{"formula": "tetragonal CsO2", "sg": "I4/mmm", "case": "sulfur incorporated on the oxygen sublattice (S_{O}), (001)-oriented, in-plane biaxial strain of -2%, 1 of 16 sites doped", "xc": "PBEsol", "electronic density of states near the Fermi level (within about 0.4 eV) [states/eV per atom]": 1.121}
{"formula": "tetragonal LuCoMnSi2(100) surface", "sg": "I-4m2", "case": "t_film = 5.8 Å", "xc": "PBE", "workfunction [eV]": 4.2}
{"formula": "chalcopyrite ZnGeP2(110) surface", "case": "t_film = 3.9 Å", "experiment": "ZnGeP2 (I-42d): electron affinity 3.58 eV", "xc": "r2SCAN+D3(BJ)", "conduction band minimum below the vacuum level [eV]": 4.4}
{"formula": "hexagonal LaSb2As3", "sg": "P-6m2", "xc": "PBE", "electronic density of states near the Fermi level (within about 0.4 eV) [states/eV per atom]": 0.393}
{"formula": "trigonal Ge3Si(11-20) surface", "sg": "P3m1", "case": "7.9 Å slab, dangling bonds saturated with H", "xc": "PET-MAD-S 1.6 (machine-learned potential)", "surface energy referenced to the bulk and molecular H2 [J/m²]": 0.380}
{"formula": "hexagonal close-packed Mg", "experiment": "volume 23.79 Å³/atom (diffraction)", "xc": "PBEsol", "V/N [Å^3/atom]": 22}
{"formula": "triclinic SnGe4CSi14", "sg": "P1", "xc": "PBE", "effective mass of electrons [mₑ]": 0.29}
{"formula": "D022 TaPd3(100) surface", "sg": "I4/mmm", "case": "t_film = 7.9 Å", "xc": "LDA", "electronic density of states near the Fermi level (within about 0.2 eV) [states/eV per atom]": 0.845}
{"formula": "fluorite-type PtAl2", "xc": "r2SCAN", "electronic density of states near the Fermi level (within about 0.2 eV) [states/eV per atom]": 0.372, "average band velocity magnitude at EF [10⁵ m/s]": 10.44}
{"formula": "trigonal BiNb2SbS4", "sg": "P-3m1", "xc": "PBE", "remark": "doubtful", "electronic density of states near the Fermi level (within about 0.4 eV) [states/eV per atom]": 0.275}
{"formula": "Ge2Sb2Se5", "sg": "P-3m1", "xc": "r2SCAN+rVV10", "theoretical direct band gap [eV]": 0.316}
{"formula": "monoclinic TiWGa6(010) surface", "sg": "C2/m", "case": "t_film = 7.6 Å", "xc": "r2SCAN", "remark": "doubtful: it includes the strain energy of another functional's geometry", "γ_surf [J/m²]": 1.5}